Simulation summary

DFT-PBE run on Hf3AlN (space group Cmcm), +0.75% biaxial strain in the (001) plane finished: lattice constant a = 3.343 Å, lattice constant b = 11.47 Å, lattice constant c = 8.842 Å, density = 11.29 g/cm³, mean distance to the nearest neighbour = 2.378 Å, shortest distance from N to its first shell of neighbours = 2.252 Å; vs measured: unstrained Hf3AlN (phase not stated): density 11.2 g/cm³ (ceramic)
PET-OMat-S (machine-learned potential) run on Cr3Fe3Sn2 (space group P-6m2), -1% uniaxial strain along [0001] finished: volume = 14 Å³/atom
MACE-MPA-0 (machine-learned potential) run on AuO2 (space group I41/amd) finished: lowest optical phonon at the zone centre (negative if imaginary) = 118.2 cm⁻¹
DFT (LDA) run on cubic perovskite CaNbO3 (space group Pm-3m) finished: density of states within about 0.2 eV of the Fermi level = 0.234 states/eV per atom
hybrid DFT (HSE06) run on ordered SnS0.5Se1.5 (space group P3m1), at 1.5 GPa finished: calculated smallest direct gap = 1.561 eV
SevenNet-l3i5 (machine-learned potential) run on NbMoAl4 (space group F222) finished: formation energy = -0.3 eV/atom
DFT-PBEsol run on Co (space group Fm-3m) finished: net magnetic moment = 1.6 μB/atom; vs measured: saturation moment per atom 1.8 μB (fcc)
BLYP run on α-MoB2 (space group P6/mmm) finished: bulk modulus = 271 GPa; vs measured: bulk modulus 317 GPa (powder, synchrotron XRD in a diamond anvil cell to 32.1 GPa)